{"compound": "In2GaN2As", "space_group": "P3m1", "method": "PBEsol", "density of states within about 0.2 eV of the Fermi energy [states/eV per atom]": 0.092}
{"compound": "trigonal Al4N3P", "space_group": "P3m1, No. 156", "system": "at 12 GPa", "method": "r²SCAN+rVV10", "density of states within about 0.2 eV of the Fermi energy [states/eV per atom]": 0.043}
{"compound": "orthorhombic In2Te", "space_group": "Cmcm, No. 63", "method": "HSE06", "density of states within about 0.2 eV of the Fermi energy [states/eV per atom]": 0.297}
{"compound": "NbF4", "space_group": "I4/mmm", "system": "+1% uniaxial strain along [100]", "method": "vdW-DF2", "density of states within about 0.2 eV of the Fermi energy [states/eV per atom]": 0.554, "elastic strain energy [meV atom⁻¹]": 0.717, "uniaxial stress (tension positive) [GPa]": 2.390}
{"compound": "trigonal NiSe2 (nickel diselenide)", "space_group": "P-3m1, No. 164", "method": "LDA", "density of states within about 0.2 eV of the Fermi energy [states/eV per atom]": 0.490, "average vF [10⁵ m/s]": 4.998}
{"compound": "tetragonal Cu4ZnGe2", "space_group": "P4/mmm, No. 123", "method": "r2SCAN", "density of states within about 0.2 eV of the Fermi energy [states/eV per atom]": 0.248}
{"compound": "BaSrZrNbO6", "space_group": "F-43m", "method": "PBEsol", "density of states within about 0.2 eV of the Fermi energy [states/eV per atom]": 0.204}
{"compound": "tetragonal Nb2Rh", "space_group": "I4/mcm, No. 140", "method": "HISS", "density of states within about 0.2 eV of the Fermi energy [states/eV per atom]": 0.605}
{"compound": "cubic FeSi (iron monosilicide)", "space_group": "Pm-3m, No. 221", "method": "HSE03", "remark": "doubtful: the average over energy may be far from the value at the Fermi level itself, and can even change the other way", "density of states within about 0.2 eV of the Fermi energy [states/eV per atom]": 0.051}
{"compound": "V2Al3", "space_group": "C2/m", "system": "+2% uniaxial strain along [001]", "method": "revTPSS", "density of states within about 0.2 eV of the Fermi energy [states/eV per atom]": 0.400}
{"compound": "α-molybdenum monoboride", "system": "shear strain of +1.5% between the [110] and [001] directions", "method": "r²SCAN+SOC", "density of states within about 0.2 eV of the Fermi energy [states/eV per atom]": 0.322, "elastic strain energy [meV atom⁻¹]": 1.636, "shear stress component [GPa]": 3.391}
{"compound": "tetragonal TaTi2Mo3", "space_group": "P4/mmm, No. 123", "method": "PBEsol", "density of states within about 0.2 eV of the Fermi energy [states/eV per atom]": 1.486, "Drude ħω_p (rms average over x, y and z) [eV]": 7.453, "free-carrier plasma energy in the ab plane [eV]": 7.567, "intraband plasma frequency ωp (E ∥ c) [eV]": 7.220, "orientation-averaged ρλ product [10⁻¹⁶ Ω m²]": 4.782, "(ρλ)_ab [10⁻¹⁶ Ω m²]": 4.540}
{"compound": "SrPtZn", "space_group": "P63/mmc", "system": "on the lattice of BaPtZn", "method": "r2SCAN", "remark": "doubtful", "density of states within about 0.2 eV of the Fermi energy [states/eV per atom]": 0.410}
{"compound": "Zr3Ir2PdAl3", "space_group": "P-62m", "method": "BLYP", "density of states within about 0.2 eV of the Fermi energy [states/eV per atom]": 0.487}
{"compound": "Nb4CuSn", "space_group": "I422", "system": "on the lattice of Nb4CuGa", "method": "r2SCAN", "density of states within about 0.2 eV of the Fermi energy [states/eV per atom]": 0.690}
{"compound": "orthorhombic Zr2NbCo2", "space_group": "Immm, No. 71", "system": "biaxially strained by +1.2% in the (001) plane", "method": "HSE06", "density of states within about 0.2 eV of the Fermi energy [states/eV per atom]": 0.590, "elastic strain energy [meV atom⁻¹]": 4.001, "mean in-plane normal stress in the tension-positive convention [GPa]": 3.345}
{"compound": "cubic PdMn7", "space_group": "Fm-3m, No. 225", "system": "biaxially strained by -3% in the (001) plane", "method": "PBEsol", "remark": "doubtful", "density of states within about 0.2 eV of the Fermi energy [states/eV per atom]": 1.194, "spin polarization ratio near the Fermi energy [%]": -0.11, "maximum site-projected spin moment [Bohr magnetons]": 1.795, "elastic strain energy [meV atom⁻¹]": -5.994, "mean in-plane normal stress in the tension-positive convention [GPa]": -14.55}
{"compound": "orthorhombic ordered Sr0.5Ca0.5Mg2AlSn", "space_group": "Amm2, No. 38", "method": "r²SCAN+D3(BJ)", "density of states within about 0.2 eV of the Fermi energy [states/eV per atom]": 0.246}
{"compound": "rhombohedral ordered Ga0.6Al0.4As0.2Sb0.8", "space_group": "R3m, No. 160", "method": "revTPSS", "density of states within about 0.2 eV of the Fermi energy [states/eV per atom]": 0.035}
{"compound": "orthorhombic Pd2B", "space_group": "Pnnm, No. 58", "method": "HSEsol", "density of states within about 0.2 eV of the Fermi energy [states/eV per atom]": 0.202}
{"compound": "tetragonal V3Mn2Fe", "space_group": "P4/mmm, No. 123", "method": "PBEsol", "density of states within about 0.2 eV of the Fermi energy [states/eV per atom]": 0.817, "spin polarization ratio near the Fermi energy [%]": 35.95, "Voigt–Reuss–Hill shear modulus [GPa]": 110.3, "VRH Young's modulus [GPa]": 289.7, "elastic stiffness constant C11 [GPa]": 447.1, "elastic stiffness constant C12 [GPa]": 166.5}
{"compound": "tetragonal Cu2VS4", "space_group": "P-42m, No. 111", "system": "under biaxial strain of +2.4% in the (001) plane, other dimensions fixed", "method": "mBEEF", "density of states within about 0.2 eV of the Fermi energy [states/eV per atom]": 0.821}
{"compound": "trigonal RuCo2Ag", "space_group": "P3m1, No. 156", "method": "r2SCAN", "density of states within about 0.2 eV of the Fermi energy [states/eV per atom]": 0.764, "average vF [10⁵ m/s]": 3.590, "spin polarization ratio near the Fermi energy [%]": -26.69, "maximum site-projected spin moment [Bohr magnetons]": 1.995}
{"compound": "fcc Ir", "space_group": "Fm-3m", "system": "+1.6% uniaxial strain along [110]", "method": "PBEsol", "density of states within about 0.2 eV of the Fermi energy [states/eV per atom]": 0.914, "average vF [10⁵ m/s]": 7.871, "Drude ħω_p (rms average over x, y and z) [eV]": 10.65, "orientation-averaged ρλ product [10⁻¹⁶ Ω m²]": 3.694, "elastic strain energy [meV atom⁻¹]": 6.656, "uniaxial stress (tension positive) [GPa]": 9.274, "measured": "Ir (Fm-3m): product of resistivity and mean free path = 3.8 10⁻¹⁶ Ω m² (film, 295 K, by Fuchs' model, Fuchs-Sondheimer fit of resistivity against thickness)"}